Computed values

DFT-HSE06 run on double perovskite Sr2CoTeO6 finished: magnetization M = 0.00 μB/atom
DFT-r2SCAN run on Er3InS6 (space group Pnnm) finished: incompressibility = 89 GPa
the study of a defect (r2SCAN, along one configuration coordinate) run on GaAl3P4 (space group P-43m), Si_{P} finished: Huang-Rhys factor of the defect = 6.4, room-temperature linewidth of the acceptor emission band = 0.31 eV
DFT-r2SCAN run on Ta4H3Se2S6 (space group P-6m2) finished: magnetization M = 0.00 μB/atom
r2SCAN+rVV10 run on CaBi2 (space group Cmcm), (041) face finished: surface energy γ = 0.64 J m⁻²
DFT-r2SCAN run on W3Be2B2 (space group Immm) finished: mean atomic volume = 10.1 Å3/atom
DFT-r2SCAN run on SrYScTe4 (space group P2/m), (111) face finished: ionization potential (IP) = 5.07 eV
r2SCAN+rVV10 run on Bi24RhAs7S48 (space group P1) finished: density ρ = 5.91 g/cc, ΔE vs. competing phases = 57 meV atom⁻¹, energy of cohesion = 3.30 eV per atom
DFT-r2SCAN run on Tc3Mn4Ga2 (space group P-1) finished: density ρ = 8.63 g/cc, ΔE vs. competing phases = 14 meV atom⁻¹, energy of cohesion = 4.31 eV per atom, D(E_F) = 0.51 per eV per atom
BEEF-vdW, on RPBE's structures run on V4C (space group I41/amd), (101) surface finished: E_ads(H) from BEEF-vdW = -1.15 eV
r2SCAN+rVV10 run on Sr2Cr3As2O2 (space group I4/mmm), (106) face (remark: perhaps lowered by a distortion) finished: surface energy γ = 1.30 J m⁻²
DFT-PBEsol run on Y2Ir5B4 (space group Fmmm) finished: density ρ = 13.18 g/cc, ΔE vs. competing phases = -6 meV atom⁻¹, D(E_F) = 0.31 per eV per atom
DFT-r2SCAN run on Mg36TcIr17 (space group P4/mmm) finished: density ρ = 7.83 g/cc, ΔE vs. competing phases = 48 meV atom⁻¹, energy of cohesion = 3.81 eV per atom, D(E_F) = 0.32 per eV per atom
r2SCANh run on Pt7Sn8ReS8 (space group P1) finished: theoretical E_g = 0.81 eV
r2SCAN+rVV10 run on Mg4Rh3Ag (space group R-3m) finished: mean atomic volume = 15.2 Å3/atom
DFT-HSE06 run on BaPr2NiO5 (space group Immm) (remark: 4f levels left out) finished: theoretical direct gap E_g^dir = 3.60 eV
DFT-r2SCAN run on SrPd2Al (space group Pnma) finished: density ρ = 6.70 g/cc, ΔE vs. competing phases = 72 meV atom⁻¹, energy of cohesion = 4.12 eV per atom, D(E_F) = 0.43 per eV per atom
DFT-r2SCAN run on orthorhombic perovskite samarium scandium oxide (remark: 4f levels left out) finished: theoretical E_g = 4.99 eV; vs expt.: SmScO3 (Pnma): band gap 5.55 eV (film, ellipsometry)
DFT-r2SCAN run on Y8ReSi7O28 (space group P1) finished: mean atomic volume = 13.1 Å3/atom
DFT-r2SCAN run on Sc3Cu4Ga4 (space group Immm) finished: enthalpy of formation = -0.46 eV per atom
DFT-r2SCAN run on LaHfN2 (space group R-3m) finished: enthalpy of formation = -1.78 eV per atom
r2SCAN+rVV10 run on CdAlBiTe (space group R3m) finished: Wulff shape flatness = 1
DFT-PBEsol run on ZrNb5C5 (space group C2/m) finished: incompressibility = 267 GPa
r2SCAN+rVV10 run on Rb2SiS3 (space group C2/m) finished: density ρ = 2.81 g/cc, ΔE vs. competing phases = -40 meV atom⁻¹, energy of cohesion = 3.94 eV per atom
DFT (LDA) run on Pt2Ge5 (space group C2/c) finished: shear elastic modulus = 56 GPa, Young's modulus = 148 GPa
G₀W₀@r2SCAN (with r2SCAN's spin-orbit coupling added) run on Cd2Ge2As3P (space group C2) finished: theoretical minimum direct band gap (G0W0+SOC) = 0.64 eV, theoretical difference between the direct and fundamental band gaps (G0W0+SOC) = 0.00 eV
DFT-r2SCAN run on Cu4Au5 (space group I4/mmm), (100) face finished: electron work function = 4.87 eV
DFT-r2SCAN run on MgFeIr (space group Imma) finished: mean atomic volume = 15.3 Å3/atom
the study of doping limits (r2SCAN+rVV10, against HSE06's band edges) run on SmAg3Te3 (space group R-3) finished: upper limit of the Fermi level under n-type doping, measured down from the CBM = 1.02 eV, E_pin(p-type) − E_VBM = 0.03 eV
r2SCAN+rVV10 run on LaAuBi2 (space group P4/nmm), (111) face finished: electron work function = 4.00 eV
DFT-r2SCAN run on EuAlF5 (space group Immm) finished: mean atomic volume = 15.0 Å3/atom
r2SCAN+rVV10 run on NaIrSe2 (space group P-3m1) finished: mean atomic volume = 20.2 Å3/atom